Within DFT-PBE, Al₂Ga₄P₃As₃ (Cm) (+2% uniaxial strain along [010]) is found to have a unit-cell edge length a of 14.69 Å, a b lattice parameter of 4.047 Å, a c-axis lattice parameter of 9.431 Å, a D_calc of 4.008 g/cc, an avg. NN distance r_NN of 2.415 Å and a min. Ga–1NN distance of 2.392 Å.
NbTi3O8 (C2/m) was studied in DFT-PBE, where its largest local spin magnetic moment μ_spin equals 0.124 Bohr magnetons.
When unstrained AuRbSe (Cmcm) is measured, the volume is 31.76 Å³/atom (diffraction). AuRbSe (Cmcm) (+4.5% biaxial strain in the (001) plane) was studied in DFT-PBEsol, where its V/N equals 34 Å^3/atom.
Mo₂S₃Te (P3m1) (+4.5% uniaxial strain along [0001], other dimensions held) was studied in PBE+D3(BJ), where its E_strained − E_unstrained equals 5.760 meV per atom and its uniaxial tensile stress (negative in compression) equals 2.071 GPa.
HfZrS2Se2 (P3m1) was studied in PBE+D3(BJ), where its V/N equals 23 Å^3/atom.
AgNiMn₂Sb₂ (R3m) (on the lattice of Mn2NiCuSb2) was studied in RPBE, where its net spin moment equals 1.4 μB per atom.
Within PET-MAD-S 1.6 (machine-learned potential), SiGe (P3̄m1) is found to have a V/N of 21 Å^3/atom.
Within DFT-r2SCAN, NiCoWMn (Fmmm) (-0.75% biaxial strain in the (001) plane) is found to have a DOS(E_F) of 1.107 states/eV per atom, an E_strained − E_unstrained of 2.681 meV per atom and a mean in-plane normal stress in the tension-positive convention of -4.733 GPa.
AlRu₂Nb (P4/mmm) (+4.5% shear strain between [110] and [001]) was studied in revPBE (remark: without LO-TO splitting), where its highest-frequency Γ mode without LO–TO splitting equals 368 cm^-1.
WGeSi (I4mm) was studied in DFT-PBEsol, where its V/N equals 14 Å^3/atom.
InAgBa₂O₄ (P4/mmm) was studied in DFT-PBE, where its conduction-band effective mass equals 0.26 mₑ.
Experiment gives ZrN (Fm-3m) a formation enthalpy of -87 kcal/mol (298 K). Within MS2, rock-salt ZrN (Fm-3m) is found to have an enthalpy of formation of -1.9 eV atom⁻¹.
Within BLYP, HfMo3N4 (P2/m) is found to have a V/N of 11 Å^3/atom.
AlGa₃In₂N₆ (Pm) was studied in DFT-PBE, where its conduction-band effective mass equals 0.10 mₑ.
NiPtMnGe (F4̄3m) was studied in DFT-PBEsol, where its electronic density of states near the Fermi level (within about 0.2 eV) equals 0.614 states/eV per atom, its mean Fermi speed equals 4.561 10⁵ m/s, its spin polarisation of the electronic states near the Fermi level equals -20.59 % and its largest local spin magnetic moment μ_spin equals 3.531 Bohr magnetons.
Within optB86b-vdW, PbSn4Se5 (I4/mmm) is found to have an enthalpy of formation of -0.5 eV atom⁻¹.
H₂TeO₃ (P1) was studied in r2SCAN+D3(BJ) (remark: doubtful), where its hole effective mass (harmonic mean over directions) equals 3.211 mₑ.
As measured, unstrained Ga2O3 (C2/m) has a volume of 10.44 Å³/atom (273 K, diffraction). Within DFT-PBEsol, α-Ga₂O₃ (+1.6% biaxial strain in the (0001) plane) is found to have a V/N of 10 Å^3/atom.
Mn₂SrBaO₆ (P6̄m2) (-1.2% uniaxial strain along [1-100]) was studied in DFT-r2SCAN (remark: not the ground state), where its conduction-band effective mass equals 0.95 mₑ.
Within DFT-HSE06, AlNaNBr (R3m) (at 3 GPa) is found to have a calculated minimum direct band gap of 0.346 eV.
Os (P63/mmc) was studied in DFT (LDA), where its electronic density of states near the Fermi level (within about 0.2 eV) equals 0.585 states/eV per atom and its mean Fermi speed equals 8.117 10⁵ m/s.
Within DFT-PBEsol, AlCuCoRh (F4̄3m) is found to have a V/N of 12 Å^3/atom.
WSiC₂ (P3m1) (+2.25% biaxial strain in the (0001) plane, other dimensions held) was studied in LDA (VWN), where its electronic density of states near the Fermi level (within about 0.2 eV) equals 0.257 states/eV per atom and its mean Fermi speed equals 4.595 10⁵ m/s.
AlKF₄ (I4̄m2) (+1.5% shear strain between [100] and [001]) was studied in DFT-PBEsol, where its E_strained − E_unstrained equals 0.162 meV per atom and its shear stress σ_s equals 0.238 GPa.
MnZnTe2 (Cm) (-0.75% biaxial strain in the (010) plane) was studied in MACE-MPA-0 (machine-learned potential), where its V/N equals 31 Å^3/atom.
Measurements on K (Im-3m) find a volume of 75.62 Å³/atom (diffraction). body-centered cubic K was studied in PET-OMAD-S (machine-learned potential), where its V/N equals 70 Å^3/atom.
Within DFT-PBE, Pd₂Ru₂Si₃Ge (Pm) is found to have an average nearest-neighbor distance at the 10-coordinate Ru site of 2.692 Å.
Pd₄GeSi (P6̄m2) was studied in DFT-PBE, where its enthalpy of formation equals -0.4 eV atom⁻¹.
Experiment gives GaP (F-43m) a bulk modulus of 88.8 GPa. Within DFT-PBE, GaP (R3̄m) is found to have a B_0 of 69 GPa.
Pd₆TaSc (P4/mmm) (+3% uniaxial strain along [110], other dimensions held) was studied in DFT-PBE (remark: doubtful), where its electronic density of states near the Fermi level (within about 0.2 eV) equals 0.261 states/eV per atom.
WTaTe₄ (P6̄m2) (-3% biaxial strain in the (0001) plane, other dimensions held) was studied in rev-vdW-DF2, where its electronic density of states near the Fermi level (within about 0.2 eV) equals 0.701 states/eV per atom and its mean in-plane normal stress in the tension-positive convention equals -4.950 GPa.
Within DFT-PBE, Pt₃Ru₅ (Pmm2) (+1% uniaxial strain along [100]) is found to have a unit-cell edge length a of 2.782 Å, a b lattice parameter of 4.371 Å, a c-axis lattice parameter of 9.562 Å, a D_calc of 15.57 g/cc, an avg. NN distance r_NN of 2.687 Å and a min. Pt–1NN distance of 2.683 Å.